We ran r2SCAN on Mg2TlCs2F7 [No. 139] and found that its volume is 16.3 Å³/atom.
When YMg9Pd2 [I41/amd] is calculated with r2SCAN, the volume is 21.1 Å³/atom.
When ZnRhTiMg [No. 99] is calculated with r2SCAN, the volume is 15.7 Å³/atom.
When TiAu [P4/mmm] is calculated with r2SCAN, the volume is 16.9 Å³/atom. Experiment gives TiAu (Pm-3m) a volume of 17.23 Å³/atom (diffraction).
We ran r2SCAN on Y3LaP4 [No. 65] and found that its volume is 24.2 Å³/atom.
We ran r2SCAN on InNi2Y6 [No. 71] and found that its volume is 25.7 Å³/atom.
When Na3La2PuSe6 [C2/m] is calculated with r2SCAN+rVV10, the volume is 27.5 Å³/atom.
We ran r2SCAN on MnSrS2 [No. 14] and found that its volume is 23.3 Å³/atom.
When LuGeTe3 [No. 162] is calculated with r2SCAN+rVV10, the volume is 32.6 Å³/atom.
We ran r2SCAN on Cu5Ta [No. 123] and found that its volume is 12.6 Å³/atom.
We ran r2SCAN on Zn2Au3Mg [No. 65] and found that its volume is 16.2 Å³/atom.
When Ni20Sn3B6 [Fm-3m] is calculated with r2SCAN, the volume is 10.2 Å³/atom. Experimentally, Ni20Sn3B6 (Fm-3m) has a volume of 10.26 Å³/atom (diffraction).
We ran r2SCAN on TiTaB [Cmcm] and found that its volume is 13.1 Å³/atom.
When UNiBiO6 [No. 147] is calculated with r2SCAN+U, the volume is 13.3 Å³/atom.
When rhombohedral Fe7Th2 [No. 166] is calculated with r2SCAN, the volume is 16.0 Å³/atom. As measured, Fe7Th2 (P63/mmc) has a volume of 16.08 Å³/atom (diffraction).
When Al2Cu4VSc [No. 123] is calculated with r2SCAN, the volume is 13.8 Å³/atom.
We ran r2SCAN+rVV10 on La3Sb2S [Immm] and found that its volume is 31.6 Å³/atom.
We ran r2SCAN on alpha-cristobalite BeF2 [P41212] and found that its volume is 11.7 Å³/atom. Experiment gives BeF2 (P6222) a volume of 12.43 Å³/atom (diffraction).
We ran r2SCAN+rVV10 on RbK2ZnCl5 [I4/mcm] and found that its volume is 27.2 Å³/atom.
We ran r2SCAN+rVV10 on LuFrTe4 [No. 125] and found that its volume is 36.7 Å³/atom.
We ran r2SCAN on In2La [No. 227] and found that its volume is 27.3 Å³/atom.
We ran r2SCAN+rVV10 on NaCmI4 [No. 2] and found that its volume is 37.6 Å³/atom.
When Pd6LaSi4 [No. 187] is calculated with r2SCAN, the volume is 15.8 Å³/atom.
We ran r2SCAN on Au2AgSc3 [No. 123] and found that its volume is 19.5 Å³/atom.